Crystal & Symmetry & System & Method & Remark & Result \\
\hline
TlV4Se6S2 & Cm & (11-1) surface & DFT (r2SCAN) & - & γ_surf 0.23 J m-2 \\
YSi3 & I4/mmm, #139 & - & DFT (r2SCAN) & - & average volume per atom 17.7 Å³/atom \\
BaSr2La3Te6 & P4/mmm, #123 & - & r2SCAN+rVV10 & - & magnetic moment per atom 0.00 Bohr magnetons per atom \\
Ta3BeB5 & R32 & pH: 7 & a Pourbaix diagram (r2SCAN, with tabulated energies of ions and oxides) & - & aqueous decomposition free energy ΔG_pbx at 1.23 V and pH 7 6.98 eV per atom; dissolved plus gaseous atom fraction on an O- and H-free basis (pH = 7, E = 1.23 V) 50 %; Pilling–Bedworth ratio for the O-containing solids formed at pH 7 and 1.23 V 2.0 \\
SrLaPTe & P4/nmm, #129 & - & HSE06+D3 & - & theoretical VBM–CBM gap 0.64 eV \\
Cs4Li4Cu2Ga2Se5S3 & C2 & - & DFT (r2SCAN) & - & average volume per atom 25.0 Å³/atom \\
RaSi5PN9 & Pmn2_1, #31 & - & DFT (r2SCAN) & - & magnetic moment per atom 0.00 Bohr magnetons per atom \\
LiBa2Ag16 & R3m, #160 & (02-21) surface plane & DFT (r2SCAN) & - & γ_surf 0.82 J m-2 \\
NaU2Hf4P7 & P-6m2, #187 & - & the free ion's multiplets & - & theoretical free-ion effective moment per f ion at 300 K 3.7 μ_B \\
BaAg2GeS4 & I-42m & (100) surface & DFT (r2SCAN) & - & γ_surf 0.36 J m-2 \\
Cr7IrTa8O32 & P1 & - & r2SCAN+U & the magnetic order is undecided & magnetic moment per atom 0.06 Bohr magnetons per atom \\
In6AsP5 & C222 & - & r2SCAN+rVV10 & - & hydrogenic donor ionization energy E_D 5.4 meV; hydrogenic donor radius 103.3 Å; static dielectric constant for point-charge screening 12.9 \\